Simulation summary

BaSrTi₂O₆ (P4mm, no. 99), -2% biaxial strain in the (110) plane; rigid-ion Morse (force field); average volume per atom: 12.1 Å³ per atom
EuIn₂As₂ (P6₃/mmc, no. 194); PBEsol; maximum spin magnetic moment on a single atom: 6.767 μB
MgGeN2 (R3m); PBE; computed bandgap: 0.28 eV [experiment: MgGeN2 (Pna21): band gap 4.28 eV (film, optical transmittance)]
rock-salt HfC; PET-MAD-S 1.6 (machine-learned potential); average volume per atom: 12.5 Å³ per atom
Nb₃Ge (Pm3̄m, no. 221); PBE; E_f: -0.19 eV/atom
PbAl₂ZrO₆ (P4/mmm, no. 123); PBEsol (remark: doubtful); hole effective mass mh* harmonically averaged over directions: 0.454 m₀
HgGa₅ (P6̄m2, no. 187); PBEsol; mass per unit volume: 8.056 g/cm³; average nearest-neighbor distance: 2.927 Å; cell parameter a: 2.963 Å; c lattice constant: 14.89 Å; ⟨d⟩ from the Hg site to its 12 NNs: 3.079 Å
TiMoS₃Se (P3m1, no. 156), -0.5% uniaxial strain along [11-20]; PBE+D3(BJ) (remark: doubtful); near-Fermi-level density of states (DOS, window half-width ≈ 0.2 eV): 0.188 states/eV per atom
MnFeRh₂ (P4/mmm, no. 123); MACE-MPA-0 (machine-learned potential); Hill shear modulus: 64.76 GPa; Young's modulus E in the Hill approximation: 174.5 GPa; largest normal-mode wavenumber at the simulation cell's Brillouin-zone center: 243.6 cm-1; isotropic Poisson ratio (VRH): 0.347; longitudinal acoustic velocity (polycrystalline average): 5.416 km/s; polycrystalline transverse sound velocity: 2.621 km/s
CaMgHf2P4 (P4/mmm); PBEsol; near-Fermi-level density of states (DOS, window half-width ≈ 0.2 eV): 0.252 states/eV per atom
ZrTiSi2 (P21/m); vdW-DF-C09; near-Fermi-level density of states (DOS, window half-width ≈ 0.2 eV): 0.300 states/eV per atom
CuCo₂InO₄ (C2/m, no. 12); PBE; E_f: -0.86 eV/atom
FeGaO₂I₂, 2D sheet; HSE06 (remark: doubtful: the k-points may have missed a band edge, or a crossing of bands); ionisation energy: 6.02 eV
2H-GaP; GW (G0W0@PBE); computed lowest direct bandgap: 2.017 eV [experiment: GaP (P63mc): band gap 2.19 eV (nanostructure, film, 10 K, photoluminescence excitation)]
In₂NSb (P3m1, no. 156); SevenNet-l3i5 (machine-learned potential); E_f: 0.24 eV/atom
CdI2-type HfS₂, -1% uniaxial strain along [1-100]; HSE06@PBE; computed lowest direct bandgap: 2.785 eV
LuFe₂B₂C (I4/mmm, no. 139); MS2; near-Fermi-level density of states (DOS, window half-width ≈ 0.2 eV): 0.379 states/eV per atom; spin polarization near EF: -52.77 %; maximum spin magnetic moment on a single atom: 1.676 μB
Rh₅B₄ (P6₃/mmc, no. 194), -1.5% uniaxial strain along [11-20]; PET-OMAD-S (machine-learned potential); E_strain: 1.628 meV per atom; uniaxial stress (tension positive): -3.255 GPa
Ba4AlFeNb2O12 (Amm2), +4.5% uniaxial strain along [010]; HSE06; net magnetic moment μ: 0.25 Bohr magnetons per atom
V₃Mn₃Sn₂ (Pm, no. 6); r2SCAN (remark: doubtful); near-Fermi-level density of states (DOS, window half-width ≈ 0.2 eV): 0.682 states/eV per atom; spin polarization near EF: 9.85 %; maximum spin magnetic moment on a single atom: 2.955 μB
CuPtS₂ (P3̄m1, no. 164); MACE-MPA-0 (machine-learned potential); lowest optical phonon frequency at Γ (imaginary shown as negative): -64.56 cm-1
Li₂PbPSb (P4mm, no. 99), on the lattice of Li2PbPAs; PBEsol (remark: doubtful); near-Fermi-level density of states (DOS, window half-width ≈ 0.2 eV): 0.387 states/eV per atom
tetragonal Sr₂MgWO₆, -2.4% biaxial strain in the (001) plane; PBE; E_strain: 11.15 meV per atom; ⟨σ∥⟩ (tension positive): -5.792 GPa
2H-MoTe₂, +1.5% uniaxial strain along [11-20], other dimensions held; r2SCAN+rVV10; E_strain: 2.057 meV per atom; uniaxial stress (tension positive): 1.805 GPa